Task: estimate the r²SCAN result for RbAg₂FeV₂O₈ [No. 147].
Answer: V/N 13.7 Å³ per atom

Task: estimate the r²SCAN result for CeMn₄Al₈ [No. 139].
Answer: V/N 15.8 Å³ per atom

Task: estimate the r²SCAN+U result for RbFeF₄ [No. 121].
Answer: V/N 20.3 Å³ per atom
In experiments on RbFeF4 (Pbcm), the volume is 15.10 Å³/atom (diffraction).

Q: What does r²SCAN+U give for double perovskite Y₂CoMnO₆?
A: The V/N is 11.0 Å³ per atom.

Q: What does r²SCAN give for NaNiTiO4 [P21/m]?
A: The V/N is 11.7 Å³ per atom.

Q: What does r²SCAN0 give for K2TlScF6 [F-43m]?
A: The V/N is 18.0 Å³ per atom.

Q: What does r²SCAN give for Na₂Bi [No. 190]?
A: The V/N is 29.2 Å³ per atom.

Task: estimate the r²SCAN result for Ho5Tl3 [C2/m] (no spin).
Answer: V/N 28.4 Å³ per atom

Q: What does r²SCAN give for VFeNi₂ [No. 47]?
A: The V/N is 11.3 Å³ per atom.

Q: What does r²SCAN+rVV10 give for K₂BeSi₅S₁₂ [No. 1]?
A: The V/N is 21.6 Å³ per atom.

Q: What does r²SCAN+rVV10 give for Tl₂SrV₄O₁₂ [No. 123]?
A: The V/N is 17.7 Å³ per atom.

Task: estimate the r²SCAN+U result for KTi₂F₇ [No. 10].
Answer: V/N 13.3 Å³ per atom

Q: What does r²SCAN+U give for Mo₂O₅ [No. 70]?
A: The V/N is 15.1 Å³ per atom.

Q: What does PBE give for Pb₃BrF₅ [No. 31]?
A: The V/N is 19.8 Å³ per atom.

Task: estimate the HSE06+D3 result for ZrSnSe₂S [No. 62].
Answer: V/N 24.7 Å³ per atom

Task: estimate the r²SCAN result for ScTiFe₃Ge [No. 186].
Answer: V/N 14.2 Å³ per atom

Task: estimate the r²SCAN+U result for Ni₃O₃(OH) [No. 12].
Answer: V/N 9.0 Å³ per atom

Task: estimate the r²SCAN+U result for Sr2CrRuO6 [Fm-3m].
Answer: V/N 11.8 Å³ per atom

Q: What does PBE give for Ba₂Mn₃CuSb₄ [No. 122]?
A: The V/N is 26.5 Å³ per atom.

Task: estimate the r²SCAN result for CsAuPb₄ [No. 140].
Answer: V/N 38.8 Å³ per atom

Q: What does r²SCAN+rVV10 give for Li₂HfF₆ [No. 162]?
A: The V/N is 10.7 Å³ per atom.
Measurements on it find a volume of 11.06 Å³/atom (293 K, diffraction).

Q: What does PBE give for ZnMnCr2O6 [R3]?
A: The V/N is 9.9 Å³ per atom.

Task: estimate the PBE result for K₂NiPdF₆ [No. 87].
Answer: V/N 14.7 Å³ per atom

Q: What does r²SCAN+rVV10 give for Na₃AuS₂ [No. 167]?
A: The V/N is 22.7 Å³ per atom.
As measured, it has a volume of 23.31 Å³/atom (diffraction).